crystal; space group; system; method; remark; calculated E_gap [eV]; experiment
Mg3Hg3Se4Te2; P3m1, trigonal; under an applied pressure of 1 GPa; r2SCAN meta-GGA; -; 0.00; -
AgSnBi; P42/mmc; -; GGA-PBEsol; -; 0.00; -
Zr3SnN; Cmcm, orthorhombic; -; GGA-PBEsol; -; 0.00; -
C3H5AuClN; P21/m, monoclinic; -; revPBE0; -; 5.64; -
V11Co; Immm, orthorhombic; +2.4% [001] uniaxial strain; GGA-PBEsol; -; 0.00; -
C4H16Cl6N2Pt; Immm, orthorhombic; -; evGW@r2SCAN; -; 5.89; -
Rh7Al; Fm-3m, cubic; -2.25% isotropic strain within the (001) plane; BEEF-vdW; -; 0.00; -
SiSe2; P-3m1, trigonal; +2.25% isotropic strain within the (0001) plane; HSE06+D3; -; 1.25; unstrained SiSe2 (phase not stated): band gap = 2.4 eV
Ba2SiO2S2; P21/m, monoclinic; -; HSE06 hybrid DFT; -; 4.36; -
Al6BAs7; R3m, rhombohedral; lattice parameters set to Al6BP7 values; HSE06 hybrid DFT; -; 1.46; -
MoCrSb4; Cm, monoclinic; -1.2% isotropic strain within the (001) plane; HSE06 hybrid DFT; -; 0.00; -
Ba4SiGe3N8; P-4; -; LAK; -; 3.03; -
Rb3TcO4; I-42m; +2% uniaxial strain along [100]; HSE06 hybrid DFT; -; 2.26; -
CaCu2Se2; P-3m1; -; v2-sregTM; -; 0.90; -
VNi3; P63/mmc; -; HSE06 hybrid DFT; -; 0.00; -
NiZn7; Fm-3m; -3.6% biaxial strain in the (111) plane; PBEsol+DMFT; -; 0.00; -
COSe; R3m, rhombohedral; -; QSGW; -; 8.13; -
ScSiGeTaO8; I-4m2, tetragonal; +2.4% isotropic strain within the (001) plane; B3LYP; -; 5.59; -
ilmenite-type ZnSnO3; -; -2% [0001] uniaxial strain; mBJ; -; 3.34; unstrained ZnSnO3 (R-3): optical gap = 3.7 eV (at an unstated temperature, by optical absorption)
MoSn2S2Se4; C2/m, monoclinic; -; HSE06 hybrid DFT; -; 0.00; -
V2GaB; P63/mmc, hexagonal; -; HSE06 hybrid DFT; -; 0.00; -
HfW4Si3C8; P3m1, trigonal; -; SCAN; -; 0.00; -
CaCrF6; R-3; -; BEEF-vdW; -; 0.15; -
BaZrO3; R-3, rhombohedral; -; GGA-PBEsol; doubtful: two programs disagree under PBEsol; 4.29; BaZrO3 (perovskite, Pm-3m): band gap = 5.0 eV (powder, optical spectroscopy)
AgHg2GaTe4; I-42m; -; mBEEF; -; 0.00; -
AgSnGaF6; P3; -; r2SCAN+rVV10; -; 4.09; -
LuBiAl2O6; P4/mmm, tetragonal; -; rSCAN; -; 3.40; -
Hf3VN; Pm-3m, cubic; -; r2SCAN+rVV10; -; 0.00; -
CrPt5; Pm; +2.4% uniaxial strain along [010], other dimensions held; HSE03; -; 0.00; -
Zr2IrCo; P4/mmm, tetragonal; -; PBEsol+SOC; -; 0.00; -
PtCo4Ni3; Pmm2; -2% biaxial strain in the (010) plane; HSE06 hybrid DFT; -; 0.00; -
KTlI2; R-3m; at 2 GPa; HSE06 hybrid DFT; -; 3.68; -